TaPtGe in P21/m
functional: DFT-LDA
electronic density of states near the Fermi level (within about 0.2 eV): 0.378 states/eV per atom

GaCo3Ti2 in R-3m
functional: RPA@r²SCAN
remark: doubtful: it includes the strain energy of another functional's geometry
formation energy from the elements: -0.3 eV per atom

Nb2HfSi2C5 in R3m
functional: DFT (PBEsol)
electronic density of states near the Fermi level (within about 0.2 eV): 0.367 states/eV per atom

Sn2Al4NiY in R-3m
functional: r2SCAN meta-GGA
mean atomic volume: 21 Å³ per atom

BiCsCl6 in R-3m
functional: evGW@r²SCAN
calculated VBM–CBM gap: 3.9 eV

UZn2Ge2 in I4/mmm
functional: r2SCAN meta-GGA
mean atomic volume: 19 Å³ per atom

Pt6CrY in P4/mmm
functional: DFT-LDA
net spin moment: 0.3 Bohr magnetons per atom

Pb2Y in Cmcm
functional: DFT (PBEsol)
mean atomic volume: 27 Å³ per atom
experiment: volume 27.77 Å³/atom (diffraction)

Ag3PdSc4 in P4/mmm
functional: PET-OMAD-S (machine-learned potential)
formation energy from the elements: -0.5 eV per atom

GdNi2P2 in I4/mmm, +1.6% uniaxial strain along [100], other dimensions held
functional: EV93
calculated VBM–CBM gap: 0.0 eV

Lu2SeO5 in Aem2
functional: HSE06+D3(BJ)
formation energy from the elements: -2.7 eV per atom

Hg2Zn2SSe3 in P3m1
functional: HSE06 hybrid DFT
mean atomic volume: 25 Å³ per atom

La2SbO2 in I4/mmm
functional: BEEF-vdW
formation energy from the elements: -2.8 eV per atom

AgCuC4N6 in Amm2, +1% biaxial strain in the (001) plane
functional: r2SCAN meta-GGA
calculated direct gap E_g,dir: 2.675 eV

Pb3GeSe4 in R-3m, on the lattice of Pb3SnSe4
functional: HSE06 hybrid DFT
mean nearest-neighbour (NN) spacing: 3.044 Å
Ge-site bond length averaged over the 6 nearest neighbours: 2.932 Å

GaY2MgO in P4/mmm
functional: DFT (PBEsol)
mean atomic volume: 19 Å³ per atom